Calculated properties

wurtzite AlSb, (0001)-plane biaxial strain: +1.2% / GGA-PBE (remark: without LO-TO splitting) / highest Γ-point phonon frequency 307 cm^-1 [lab value: unstrained AlSb (F-43m): highest zone-centre phonon 319 cm⁻¹ (infrared reststrahlen reflectivity)]
Ba4CaSn5O15 (P4/mmm) / rigid-ion Morse (force field) (remark: without LO-TO splitting) / highest Γ-point phonon frequency 806 cm^-1
Cs4ZrSnI12 (R-3m) / PET-MAD-S 1.6+D3(BJ) (machine-learned potential) (remark: without LO-TO splitting) / highest Γ-point phonon frequency 202 cm^-1
zinc-blende Si$_{0.5}$Ge$_{0.5}$ / DFT-LDA (remark: without LO-TO splitting) / highest Γ-point phonon frequency 412 cm^-1 [lab value: Si0.5Ge0.5 (diamond-type random alloy, Fd-3m): highest zone-centre phonon 490 cm⁻¹ (film, 300 K, Raman scattering)]
hexagonal close-packed Zr, uniaxial [0001] strain of -0.5% / GGA-PBE (remark: without LO-TO splitting) / highest Γ-point phonon frequency 149 cm^-1
CuFeOTe (No. 156) / CHGNet 0.3.0 (machine-learned potential) (remark: not the ground state; without LO-TO splitting) / highest Γ-point phonon frequency 358 cm^-1
Ruddlesden-Popper Sr2TiO4 (I4/mmm) / PET-OMAD-S (machine-learned potential) (remark: without LO-TO splitting) / highest Γ-point phonon frequency 544 cm^-1 [lab value: highest zone-centre phonon 578 cm⁻¹ (powder, Raman)]
BAs (No. 194), uniaxial [11$\bar{2}$0] strain of +1.5% / DFT-LDA (remark: without LO-TO splitting) / highest Γ-point phonon frequency 831 cm^-1 [lab value: unstrained BAs (zinc blende, F-43m): highest zone-centre phonon 697.7 cm⁻¹ (single crystal, Raman spectroscopy)]
ordered W$_{0.5}$Mo$_{0.5}$N (No. 156) / AM05 (remark: without LO-TO splitting) / highest Γ-point phonon frequency 755 cm^-1
BiInSe$_{2}$Te (No. 160) / PET-MAD-S 1.6+D3(BJ) (machine-learned potential) (remark: without LO-TO splitting) / highest Γ-point phonon frequency 179 cm^-1
ordered Sn$_{0.5}$Ge$_{0.25}$Si$_{0.25}$O$_{2}$ (No. 35) / rigid-ion Morse (force field) (remark: without LO-TO splitting) / highest Γ-point phonon frequency 943 cm^-1
Cs$_{2}$PbCuBr$_{6}$ (No. 225) / PET-OMat-S (machine-learned potential) (remark: without LO-TO splitting) / highest Γ-point phonon frequency 153 cm^-1
Ca$_{2}$TiSnO$_{6}$ (No. 87) / MACE-MPA-0 (machine-learned potential) (remark: without LO-TO splitting) / highest Γ-point phonon frequency 770 cm^-1
tetragonal GeO$_{2}$, (001)-plane biaxial strain: -1% / GGA-PBE (remark: without LO-TO splitting) / highest Γ-point phonon frequency 804 cm^-1 [lab value: unstrained GeO2 (rutile, P42/mnm): highest zone-centre phonon 870 cm⁻¹ (B2g Raman)]
HfSe$_{2}$ (No. 164), lattice fixed to that of HfS$_{2}$ / PBE+D3(BJ) (remark: without LO-TO splitting) / highest Γ-point phonon frequency 237 cm^-1
FeCo2Ni (P-6m2) / SevenNet-l3i5 (machine-learned potential) (remark: without LO-TO splitting) / highest Γ-point phonon frequency 322 cm^-1
cristobalite-type BPO4 (I-4), +0.8% biaxial strain in the (001) plane / GGA-PBEsol (remark: without LO-TO splitting) / highest Γ-point phonon frequency 1101 cm^-1
ferroelectric LiNbO$_{3}$ (No. 161), uniaxial [11$\bar{2}$0] strain of -1% / GGA-PBE (remark: without LO-TO splitting) / highest Γ-point phonon frequency 860 cm^-1 [lab value: unstrained LiNbO3 (R-3): highest zone-centre phonon 738 cm⁻¹ (powder, Raman scattering)]
zinc-blende ZnO / PET-OMat-S+D3(BJ) (machine-learned potential) (remark: without LO-TO splitting) / highest Γ-point phonon frequency 378 cm^-1 [lab value: ZnO (P63mc): highest zone-centre phonon 551.7 cm⁻¹ (single crystal, 10 K, inelastic neutron scattering)]
half-Heusler TiNiSi, under biaxial strain of -3.6% in the (110) plane, other dimensions fixed / GGA-PBE (remark: without LO-TO splitting) / highest Γ-point phonon frequency 387 cm^-1
TiMoSi$_{2}$ (No. 25) / DFT-LDA (remark: without LO-TO splitting) / highest Γ-point phonon frequency 440 cm^-1
Ca$_{2}$Sc$_{2}$CAs$_{2}$ (No. 187) / GGA-PBE (remark: without LO-TO splitting) / highest Γ-point phonon frequency 362 cm^-1
RuCoPtRh (No. 99) / SevenNet-0 (machine-learned potential) (remark: without LO-TO splitting) / highest Γ-point phonon frequency 311 cm^-1
RbGaSiO$_{4}$ (No. 173) / MACE-MPA-0 (machine-learned potential) (remark: without LO-TO splitting) / highest Γ-point phonon frequency 1044 cm^-1
ω-Ti, uniaxial [11$\bar{2}$0] strain of +0.5% / spline MEAM (force field) (remark: without LO-TO splitting) / highest Γ-point phonon frequency 212 cm^-1
RuCoNi2Ge4 (Pm) / MACE-MPA-0 (machine-learned potential) (remark: without LO-TO splitting) / highest Γ-point phonon frequency 260 cm^-1
Cu$_{2}$Nb$_{2}$O$_{7}$ (No. 5) / CHGNet 0.3.0 (machine-learned potential) (remark: without LO-TO splitting) / highest Γ-point phonon frequency 828 cm^-1
Co2NiAl (Fm-3m), at 6 GPa / GGA-PBEsol (remark: without LO-TO splitting) / highest Γ-point phonon frequency 373 cm^-1
CoCu (No. 12) / PET-OMat-S (machine-learned potential) (remark: without LO-TO splitting) / highest Γ-point phonon frequency 278 cm^-1
PbHgSe$_{2}$, two-dimensional structure, -1.5% equibiaxial in-plane strain / r²SCAN (remark: without LO-TO splitting) / highest Γ-point phonon frequency 171 cm^-1
CoCl2, sheet, +2% uniaxial strain in its plane, at right angles to a shortest lattice vector, other dimensions held / MACE-MPA-0 (machine-learned potential) (remark: without LO-TO splitting) / highest Γ-point phonon frequency 217 cm^-1
rock-salt ScBi (Fm-3m) / GGA-PBE (remark: without LO-TO splitting) / highest Γ-point phonon frequency 183 cm^-1